Computed values

Q: What does SevenNet-0 (machine-learned potential) give for wurtzite gallium(III) antimonide in P63mc (-0.5% [11-20] uniaxial strain)?
A: The lowest optical phonon at the zone centre (negative if imaginary) is 46.79 cm⁻¹.

Q: What does DFT (PBE) give for Cu5 Pt1 in P2/m?
A: The density of states within about 0.2 eV of the Fermi level is 0.317 states/eV per atom.

Task: estimate the DFT (r2SCAN) result for Al1 Cu1 P2 Zn1 in Pmmm (using the CuZnAlAs2 cell parameters).
Answer: calculated band gap 0.00 eV

Task: estimate the DFT (PBEsol) result for gray antimony (Sb) (remark: without LO-TO splitting).
Answer: highest zone-center phonon 137 cm⁻¹
Experimentally, Sb (R-3m) has a highest zone-centre phonon of 155.8 cm⁻¹ (single crystal, 7 K, femtosecond pump-probe reflectivity).

Task: estimate the PET-OMat-S (machine-learned potential) result for Nb2 P5 Ta2 W1 in R-3m.
Answer: shear modulus (Hill average) 56.61 GPa, Young's modulus (Hill average) 152.2 GPa, elastic constant C11 234.4 GPa, elastic constant C12 122.4 GPa, elastic constant C13 140.1 GPa and elastic constant C33 198.0 GPa

Q: What does DFT (PBEsol) give for C5 Ti3 W3 in Cm (ε_biax = +0.8% in the (001) plane)?
A: The longest distance from C to its first shell of neighbours is 2.201 Å and the strain normal to the (001) plane is -0.526 %.

Task: estimate the RPBE result for Br6 Mg1 Pb1 Sn1 in P312 (4 GPa).
Answer: calculated band gap 1.76 eV

Task: estimate the DFT (PBE) result for an isolated sheet of gallium monoselenide (using the GaTe cell parameters).
Answer: electron affinity 5.28 eV

Q: What does DFT (PBEsol) give for ordered Ge0.25Si0.75O2 in P-4 (ε_biax = +2.4% in the (001) plane)?
A: The electron effective mass is 0.60 electron masses.

Task: estimate the rev-vdW-DF2 result for ordered PtGe0.5Si0.5 in P21 (remark: doubtful: it includes the strain energy of another functional's geometry).
Answer: formation energy -0.39 eV per atom

Q: What does DFT (r2SCAN) give for Ag1 Ba1 Ge1 Li1 Se4 in I-4 (remark: without LO-TO splitting)?
A: The highest zone-center phonon is 313 cm⁻¹.

Q: What does DFT-LDA give for TiNiAl2 in Pmc21 (on the lattice of TiPtAl2)?
A: The density of states within about 0.2 eV of the Fermi level is 0.813 states/eV per atom.

Task: estimate the DFT-LDA result for hafnium germanate in Cmmm.
Answer: electron effective mass 0.34 electron masses

Task: estimate the PBE+D3 result for bismuth antimonide in P21/m (-3% [001] uniaxial strain).
Answer: volume 32.9 Å³ per atom

Task: estimate the SCAN result for B3 aluminium antimonide.
Answer: volume 29.1 Å³ per atom
In experiments on it, the volume is 28.86 Å³/atom (diffraction).

Q: What does PET-OMat-S (machine-learned potential) give for barium monosulfide in P63/mmc (+2.4% [1-100] uniaxial strain)?
A: The volume is 34.2 Å³ per atom.
As measured, unstrained BaS (Fm-3m) has a volume of 32.58 Å³/atom (diffraction).